Ba4Sr4SiGe3 (P-43m)
functional: TPSSh
remark: doubtful: it includes the strain energy of another functional's geometry
excess enthalpy over a mechanical mixture of F-43m BaSrSi and F-43m BaSrGe: -0.081 meV per atom

SnSb2Te4 (R-3m), platinum incorporated on the antimony sublattice (Pt_Sb), 12.5% Pt
functional: HSE06
computed E_gap (HOMO-LUMO): 0.000 eV

In3Al3As2Sb4 (Cm), neutral Al vacancy (next to 1 As and 3 Sb), 36-atom cell, from the pure elements
functional: SevenNet-0 (machine-learned potential)
E_form: 1.07 eV

MgSc2Ni (P4/mmm), (110) surface, 9.0 Å film
functional: HSE06
E_vac − E_F: 3.35 eV

calciotantite (CaTa4O11), niobium incorporated on the tantalum sublattice (Nb_Ta) (site 2 of 2), 1 in 8
functional: PBE0
computed widest band gap in the vicinity of the Fermi level: 5.707 eV
computed E_gap (HOMO-LUMO): 5.707 eV
measured: undoped CaTa4O11 (P6322): band gap 4.4 eV (powder)

La2AsSb (P4/mmm)
functional: HSE06
computed band-gap energy: 0.00 eV

InAsS (P2_1/m), tellurium incorporated on the arsenic sublattice (Te_As), 1 in 8
functional: PBEsol
unit cell dimension a: 3.921 Å
cell length b: 3.845 Å
lattice parameter c: 8.593 Å
mean dopant–neighbour distance over the 3 closest atoms: 2.768 Å
volume change per atom: 1.769 %

Cs2Pt3Te4 (Fmmm), (110) surface, 6.0 Å film
functional: PBEsol
E_vac − E_F: 3.25 eV

YCuSi (P4/nmm), neutral Si vacancy, 24-atom cell
functional: r2SCAN+SOC
N(E) within ~0.4 eV of E_F: 0.442 states/eV per atom

LiSrAs (Pnma), (010) surface, 6.7 Å film
functional: PBEsol+D3
ionisation energy: 2.99 eV

B2 MnPd (Pm-3m)
functional: PBEsol+DMFT
remark: not the ground state
largest screened d-shell local moment in the paramagnetic phase: 3.975 μ_B
largest instantaneous d-electron local moment: 4.051 μ_B

Pt3AgCu8, (001) thin film, about 13 Å thick ({111} on the underlying cubic axes), with Co for the outermost Cu
functional: PBEsol
maximum local spin moment: 1.929 μ_B

CaHgBr2 (R-3m), (11-20) surface, 8.3 Å film
functional: r2SCAN
ionisation energy: 5.18 eV

SbP (P-1), sheet, 2 layers
functional: r2SCAN+D3(BJ)
cleaving energy: 0.43 J/m^2

Ba4InO (I4_1/a)
functional: r2SCAN
N(E) within ~0.4 eV of E_F: 0.912 states/eV per atom

BeHg4Te5 (I-4)
functional: HSEsol
computed band-gap energy: 0.56 eV

InSiTe3 (C2/m), nanosheet, 1 layer
functional: r2SCAN+D3(BJ)
conduction band minimum below the vacuum level: 4.35 eV

Sc2AuGa3 (P3m1), (11-20) surface, 6.5 Å film
functional: PBEsol
surface energy γ: 1.49 J/m^2

lanthanum cobaltite (Pnma), (001) surface, 5.4 Å film
functional: PBEsol
N(E) within ~0.2 eV of E_F: 0.484 states/eV per atom

NiAs-type magnesium telluride, germanium incorporated on the tellurium sublattice (Ge_Te), 2.78% Ge
functional: r2SCAN
unit cell dimension a: 4.209 Å
lattice parameter c: 6.841 Å
mean dopant–neighbour distance over the 6 closest atoms: 2.896 Å
volume change per atom: -0.289 %

PbTi3O7 (P2_1/m), gold incorporated on the lead sublattice (Au_Pb), 1 in 4
functional: HSE06
remark: doubtful
computed widest band gap in the vicinity of the Fermi level: 1.612 eV

Ba2SrAl2As4 (P-1), neutral barium vacancy defect (v_Ba), 36-atom cell
functional: LDA
computed widest band gap in the vicinity of the Fermi level: 0.307 eV
computed E_gap (HOMO-LUMO): 0.000 eV

SrPt3P (C2/m), lanthanum incorporated on the strontium sublattice (La_Sr), 1 in 6
functional: r2SCAN
remark: doubtful: the cells may differ in a second way, such as a distortion that only some of them made, so their differences needn't come from the stated change
N(E) within ~0.4 eV of E_F: 0.365 states/eV per atom

LiCaSb (Pnma), neutral lithium vacancy defect (v_Li), 24-atom cell, from the pure elements
functional: r2SCAN
E_form: 1.73 eV

SrRuPF (P4/nmm)
functional: PBEsol+DMFT
largest screened d-shell local moment in the paramagnetic phase: 0.079 μ_B
largest instantaneous d-electron local moment: 1.415 μ_B
m*/m_band: 1.095

MgCd2ZnSe4 (P-42m)
functional: DD-r2SCANH
computed widest band gap in the vicinity of the Fermi level: 2.600 eV
computed E_gap (HOMO-LUMO): 2.600 eV

GaB2P3 (Imm2)
functional: N12
computed minimum direct band gap: 0.991 eV

ZrWN2 (P-6), Hf substituting for Zr (3-fold site), 16.7% Hf
functional: r2SCAN
N(E) within ~0.4 eV of E_F: 0.158 states/eV per atom

V3Se (Pm-3n)
functional: SCAN
computed band-gap energy: 0.00 eV

CsAcSSe (R3m)
functional: PBEsol
G_H: 15.29 GPa
Hill-averaged Young's modulus: 39.61 GPa
C11: 60.10 GPa
C12: 23.49 GPa
C13: 17.21 GPa

LiCa2NTe (P4/mmm), cobalt incorporated on the lithium sublattice (Co_Li), 1 in 6
functional: r2SCAN
unit cell dimension a: 4.938 Å
lattice parameter c: 4.164 Å
mean dopant–neighbour distance over the 2 closest atoms: 1.902 Å
volume change per atom: -0.499 %

Ge7SiC4 (P3m1), neutral germanium on the carbon site (Ge_C) (site 1 of 4), 36-atom cell
functional: r2SCAN
N(E) within ~0.4 eV of E_F: 0.164 states/eV per atom